DFT results

We ran DFT (PBEsol) on BiAu2Ba4P [Pmmm, No. 47] and found that its heat of formation is -0.87 eV atom⁻¹.
When NiZn13 [C2/m] is calculated with HSEsol, the mean atomic volume is 13.9 Å³ per atom.
We ran SevenNet-l3i5 (machine-learned potential) on Pd4Sr2As3 [I-4m2, No. 119] (at 6 GPa) and found that its mean atomic volume is 20.1 Å³ per atom.
Experimentally, C2H5NO2 (P32) at ambient pressure has a volume of 7.80 Å³/atom (173 K, diffraction). When gamma-glycine (C2H5NO2) (at 2 GPa) is calculated with MACE-MPA-0+D3(BJ) (machine-learned potential), the mean atomic volume is 7.7 Å³ per atom.
When Cd8Pt [I4/mmm, No. 139] is calculated with HSE06 hybrid DFT, the mean atomic volume is 20.3 Å³ per atom.
When W4Ta3 [R3m, No. 160] is calculated with EAM (force field), the Hill shear modulus is 112.0 GPa, the Young's modulus (Voigt–Reuss–Hill average) is 293.1 GPa, the single-crystal elastic constant C11 is 413.6 GPa, the single-crystal elastic constant C12 is 182.6 GPa, the single-crystal elastic constant C13 is 169.9 GPa and the single-crystal elastic constant C33 is 416.8 GPa.
We ran r2SCAN meta-GGA on 2H-LiTaS2 [P63/mmc] (-1% uniaxial strain along [1-100]) and found that its length of lattice vector a is 3.324 Å, its lattice parameter c is 12.92 Å, its calculated density is 6.725 g cm⁻³, its mean nearest-neighbour distance is 2.495 Å, its shortest S–neighbor distance in the first coordination shell is 2.484 Å and its largest S–ligand distance in the first coordination shell is 2.541 Å.
We ran HSE06 hybrid DFT on Bi3SbO2S4 [Cm, No. 8] (at 1.5 GPa) and found that its calculated band gap Eg is 1.91 eV.